DFT results

1. monoclinic selenium (space group C2/m): r2SCAN+rVV10 (remark: doubtful) near-Fermi-level density of states (DOS, window half-width ≈ 0.2 eV) 0.133 states/eV per atom
2. orthorhombic Ag$_{3}$In$_{3}$AuSb (space group Pmm2): rev-vdW-DF2 near-Fermi-level density of states (DOS, window half-width ≈ 0.2 eV) 0.354 states/eV per atom
3. tetragonal CdSiSb$_{2}$ (space group P4/mmm): rSCAN near-Fermi-level density of states (DOS, window half-width ≈ 0.2 eV) 0.451 states/eV per atom
4. hexagonal ordered Ta$_{0.2}$Nb$_{0.8}$N (space group P$\bar{6}$m2): DFT-PBEsol (remark: doubtful) near-Fermi-level density of states (DOS, window half-width ≈ 0.2 eV) 0.101 states/eV per atom
5. hexagonal zirconium carbide (space group P6$_{3}$mc): DFT-r2SCAN (remark: doubtful) near-Fermi-level density of states (DOS, window half-width ≈ 0.2 eV) 0.055 states/eV per atom
6. trigonal WSi$_{3}$C$_{4}$ (space group P3m1): DFT (LDA) near-Fermi-level density of states (DOS, window half-width ≈ 0.2 eV) 0.222 states/eV per atom
7. L12 MnPd$_{3}$: WC near-Fermi-level density of states (DOS, window half-width ≈ 0.2 eV) 0.980 states/eV per atom, mean carrier speed at the Fermi energy 3.305 10⁵ m/s, spin polarization near the Fermi level -4.55 %, largest single-site spin moment (m$_{max}$) 3.732 μB [measured: MnPd3 (I4/mmm): ordered moment = 4 μB (powder, for Mn, neutron diffraction)]
8. trigonal SiSbBr (space group P3m1): WC near-Fermi-level density of states (DOS, window half-width ≈ 0.2 eV) 0.354 states/eV per atom, mean carrier speed at the Fermi energy 4.548 10⁵ m/s
9. Sn2Pb3Si3 (space group R3m): DFT (LDA) near-Fermi-level density of states (DOS, window half-width ≈ 0.2 eV) 0.118 states/eV per atom
10. orthorhombic Pd$_{3}$Mg$_{3}$Al$_{2}$ (space group Pmm2), at the lattice parameters of Pd$_{3}$Cd$_{3}$Al$_{2}$: DFT-r2SCAN near-Fermi-level density of states (DOS, window half-width ≈ 0.2 eV) 0.333 states/eV per atom
11. orthorhombic CoPtPdAg (space group Pmmm): LDA (VWN) near-Fermi-level density of states (DOS, window half-width ≈ 0.2 eV) 1.550 states/eV per atom, mean carrier speed at the Fermi energy 2.354 10⁵ m/s, spin polarization near the Fermi level -73.73 %, largest single-site spin moment (m$_{max}$) 2.018 μB
12. NbAs2 (space group C2/m): DFT (LDA) (remark: doubtful) near-Fermi-level density of states (DOS, window half-width ≈ 0.2 eV) 0.100 states/eV per atom